ScIn2GaN4 (Cm), Zr substituting for Sc, 1 in 4 / r2SCAN meta-GGA / a-axis length 10.62 Å / unit-cell edge length b 3.219 Å / lattice parameter c 5.584 Å / mean distance between the dopant and its 6 nearest neighbours 2.255 Å / change in average atomic volume 1.727 %
KCrO2 (C2/m, No. 12) / r2SCAN meta-GGA / a-axis length 5.258 Å / unit-cell edge length b 3.060 Å / lattice parameter c 6.226 Å
ordered ZnSn0.5Ge0.5N2 (I-4, No. 82) / r2SCAN meta-GGA / a-axis length 4.651 Å / lattice parameter c 9.179 Å
Ta3WMo8 (P1), V substituting for Mo (site 1 of 8), 1 in 16 / r2SCAN meta-GGA / a-axis length 5.283 Å / unit-cell edge length b 6.364 Å / lattice parameter c 6.919 Å / mean distance between the dopant and its 8 nearest neighbours 2.744 Å / change in average atomic volume -0.583 %
PtAu2Cu4 (I4/mmm, No. 139), Ag substitutional on Pt, 1/4 substitution / r2SCAN meta-GGA / a-axis length 5.475 Å / lattice parameter c 7.127 Å / mean distance between the dopant and its 12 nearest neighbours 2.686 Å / change in average atomic volume 0.517 %
ordered TiMoSe0.5Te3.5 (P3m1, No. 156), Bi substitutional on Te (site 2 of 7), 1/21 substitution / r²SCAN+rVV10 / a-axis length 3.572 Å / lattice parameter c 28.14 Å / mean distance between the dopant and its 3 nearest neighbours 3.003 Å / change in average atomic volume -0.417 %
IrSb (P63/mmc) / r2SCAN meta-GGA / a-axis length 4.028 Å / lattice parameter c 5.559 Å / volumetric mass density 13.35 g/cm3 / ⟨dNN⟩ 2.709 Å / shortest interatomic distance d_min 2.709 Å [measured: a = 3.978, c = 5.521 Å]
AgCdAlTe3 (Cm), Na substituting for Cd, 1 in 6 / r2SCAN meta-GGA / a-axis length 15.00 Å / unit-cell edge length b 4.377 Å / lattice parameter c 6.567 Å / mean distance between the dopant and its 4 nearest neighbours 2.947 Å / change in average atomic volume 0.308 %
θ-Al2Cu (I4/mcm) / r2SCAN meta-GGA / a-axis length 6.011 Å / lattice parameter c 4.775 Å [measured: a = 6.05, c = 4.87 Å (C16, stable form)]
Y6Bi3TeSe2 (C2/m, No. 12) / r2SCAN meta-GGA / a-axis length 7.515 Å / unit-cell edge length b 12.97 Å / lattice parameter c 7.468 Å / volumetric mass density 7.002 g/cm3 / ⟨dNN⟩ 2.998 Å / lattice angle β of the conventional cell 109.6 °
Nb4Al3 (Cmmm, No. 65), Zn substitutional on Al, 1/12 substitution / r2SCAN meta-GGA / a-axis length 5.182 Å / unit-cell edge length b 8.952 Å / lattice parameter c 5.037 Å / mean distance between the dopant and its 12 nearest neighbours 2.806 Å / change in average atomic volume -0.350 %
Ba3CaIr2O9 (P-3m1), N substituting for O (next to 2 Ir), 3.7% N / r2SCAN meta-GGA / a-axis length 5.832 Å / lattice parameter c 7.158 Å / mean distance between the dopant and its 2 nearest neighbours 1.840 Å / change in average atomic volume -0.203 %
Nb8W2Mo (C2/m, No. 12) / DFT (PBEsol) / a-axis length 13.36 Å / unit-cell edge length b 4.562 Å / lattice parameter c 7.048 Å / volumetric mass density 10.81 g/cm3 / ⟨dNN⟩ 2.761 Å / lattice angle β of the conventional cell 120.3 °
Sr3Al3Ge2SbO14 (P321, No. 150), Na substitutional on Sr, 1/6 substitution / r2SCAN meta-GGA / a-axis length 8.319 Å / lattice parameter c 5.034 Å / mean distance between the dopant and its 8 nearest neighbours 2.724 Å / change in average atomic volume -0.131 %
ordered Zr0.2Ti0.8 (I4/m, No. 87) / r2SCAN meta-GGA / a-axis length 6.642 Å / lattice parameter c 4.190 Å / volumetric mass density 5.079 g/cm3 / ⟨dNN⟩ 2.864 Å / shortest interatomic distance d_min 2.832 Å
1T-TiTe2 (P-3m1), Au substituting for Ti, 1 in 9 / rev-vdW-DF2 / a-axis length 3.794 Å / lattice parameter c 6.406 Å / mean distance between the dopant and its 6 nearest neighbours 2.847 Å / change in average atomic volume 0.557 %